According to EAM (force field), L10 AgAu (+2% strain along the [100] axis, no transverse cell relaxation) has an energy relative to the unstrained cell of 4.000 meV/atom and a uniaxial stress, positive in tension of 3.643 GPa.
According to PET-OMAD-S (machine-learned potential), Ga3AlPAs3 (Pm) has a volume of 22.1 Å³ per atom.
At the PBE level, Cu2NF (P-4m2) (+3.6% uniaxial strain along [110]) shows a theoretical band gap of 0.00 eV.
According to MACE-MPA-0 (machine-learned potential), BaTeO$_4$ (F$\bar{4}$3m, no. 216) has a formation energy of -1.53 eV per atom.
At the PET-OMat-S (machine-learned potential) level, the tantalum niobium tungsten carbide TaNbWC$_3$ (I4mm, no. 107) shows a shear modulus (Hill average) of 169.2 GPa, a Young's modulus (Hill average) of 429.4 GPa, an elastic constant C11 of 544.6 GPa, an elastic constant C12 of 256.1 GPa, an elastic constant C13 of 155.1 GPa and an elastic constant C33 of 565.8 GPa.
At the LDA+U level, AgSO$_3$ (P2$_1$/m, no. 11) (remark: doubtful) shows a mean electron effective mass of 0.78 electron masses.
According to HSE06, the lithium silver oxide LiAgO (F$\bar{4}$3m, no. 216) has a theoretical band gap of 0.18 eV.
According to PBEsol, intermetallic Ag$_2$InSn (P3m1, no. 156) ((0001) biaxial strain, ε = +1.6%) has a volume of 21.3 Å³ per atom.
According to PBEsol, Nb$_2$O$_2$F$_3$ (C2/c, no. 15) has a shortest distance from F to its first shell of neighbours of 2.065 Å and a longest distance from F to its first shell of neighbours of 2.108 Å.
At the rev-vdW-DF2 level, Ge$_2$SbAsTe$_5$ (P3m1, no. 156) shows a volume of 28.8 Å³ per atom.
At the LDA level, ScSbSe$_2$Te (R3m, no. 160) shows a hole mass (harmonic mean over directions) of 0.679 m_e, a shear modulus (Hill average) of 23.55 GPa, a Young's modulus (Hill average) of 58.98 GPa, an elastic constant C11 of 89.05 GPa and an elastic constant C12 of 29.71 GPa.
At the GFN1-xTB (tight binding) level, ordered Zr$_{0.2}$Ti$_{0.8}$N (I4/m, no. 87) ((001) biaxial strain, ε = +1%) shows a volume of 9.5 Å³ per atom.
According to PET-MAD-S 1.6+D3(BJ) (machine-learned potential), BeCdSSe (R3m, no. 160) has a shear modulus (Hill average) of 29.15 GPa, a Young's modulus (Hill average) of 76.20 GPa, an elastic constant C11 of 99.91 GPa, an elastic constant C12 of 40.06 GPa, an elastic constant C13 of 42.78 GPa and an elastic constant C33 of 153.3 GPa.
According to LDA, Au5Sn (R32) has a volume of 17.4 Å³ per atom. As measured, it has a volume of 17.88 Å³/atom (diffraction).
At the r2SCAN level, the silver sulfide Ag$_2$S (Cmcm, no. 63) ((001) biaxial strain, ε = -1%) shows an energy relative to the unstrained cell of 1.367 meV/atom and a mean in-plane stress, positive in tension of -1.054 GPa.
According to PBE, ordered Sn$_{0.375}$Si$_{0.125}$Ge$_{0.5}$ (P3m1, no. 156) (+3% strain along the [0001] axis, no transverse cell relaxation) has a mean distance to the nearest neighbour of 2.617 Å, a shortest distance from Sn to its first shell of neighbours of 2.658 Å and a longest distance from Sn to its first shell of neighbours of 2.800 Å.
According to GFN1-xTB (tight binding), w-InN has a volume of 17.4 Å³ per atom. Measurements on InN (P63mc) find a volume of 15.39 Å³/atom (diffraction).
According to AM05, TiTaAl2 (Pmmm) (at 3 GPa) has a density of states within about 0.2 eV of the Fermi level of 0.641 states/eV per atom.
At the HSEsol level, ordered Hf$_{0.5}$Zr$_{0.5}$Se$_2$ (I$\bar{4}$m2, no. 119) ([001] axis strained uniaxially by -3%) shows a theoretical band gap of 0.35 eV.
At the PBE level, the lanthanum ruthenium germanide LaRu$_2$Ge$_2$ (I4/mmm, no. 139) (using the LaMn$_2$Ge$_2$ cell parameters) shows a theoretical band gap of 0.00 eV.
At the TPSS level, the scandium yttrium nitride Sc$_2$YN$_3$ (P$\bar{3}$m1, no. 164) (using the Sc$_2$InN$_3$ cell parameters) shows a density of states within about 0.2 eV of the Fermi level of 0.028 states/eV per atom.
At the PBE level, Sc2In (P63/mmc) shows a lattice constant a of 5.055 Å, a lattice constant c of 6.287 Å, a density of 4.888 g/cm³ and a mean distance to the nearest neighbour of 2.993 Å. In experiments on Sc2In (P63/mmc), a = 5.05, c = 6.3 Å (powder).
At the PET-OMAD-S (machine-learned potential) level, beta-tridymite SiO$_2$ (P6$_3$/mmc, no. 194) shows a lowest optical phonon at the zone centre (negative if imaginary) of -83.34 cm⁻¹.
According to r2SCAN+rVV10, CuO (Cmce) (+2.4% biaxial strain in the (001) plane) has a longest distance from O to its first shell of neighbours of 2.007 Å.
At the PBE level, ZrTi$_2$Si$_2$Ge (Cmmm, no. 65) shows a density of states within about 0.2 eV of the Fermi level of 0.569 states/eV per atom.
At the PBE level, half-Heusler TiNiSb shows a density of states within about 0.2 eV of the Fermi level of 1.127 states/eV per atom, a mean Fermi velocity of 2.392 10⁵ m/s, a shear modulus (Hill average) of 57.46 GPa, a Young's modulus (Hill average) of 149.5 GPa, an elastic constant C11 of 201.5 GPa and an elastic constant C12 of 87.16 GPa.
At the PBE level, intermetallic Y$_3$Fe$_6$Al$_2$ (Im$\bar{3}$m, no. 229) shows a largest spin moment on one atom of 1.960 μB.
According to r2SCAN, ordered GeS$_{0.5}$Se$_{1.5}$ (C2, no. 5) has a formation energy of -0.33 eV per atom.
According to rSCAN, the platinum germanide PtGe (P2$_1$3, no. 198) has a theoretical band gap of 0.00 eV. In experiments on PtGe (Pnma), the band gap is 0 eV (a metal, no gap).
According to PET-MAD-S 1.6 (machine-learned potential), YScV$_2$Si$_4$S$_4$ (I4mm, no. 107) (ε$_{biax}$ = +2.4% in the (001) plane, all other strains zero) has an energy relative to the unstrained cell of 15.95 meV/atom and a mean in-plane stress, positive in tension of 6.253 GPa.
At the PBEsol level, the calcium nickel selenide CaNi$_2$Se$_4$ (Fd$\bar{3}$m, no. 227) shows a density of states within about 0.4 eV of the Fermi level of 0.798 states/eV per atom, a spin polarisation near the Fermi level of 14.53 % and a largest spin moment on one atom of 0.309 μB.
At the PBE level, the strontium zirconium titanium oxide Sr$_2$ZrTiO$_6$ (Amm2, no. 38) (remark: without LO-TO splitting) shows a highest zone-center phonon frequency of 785 cm⁻¹.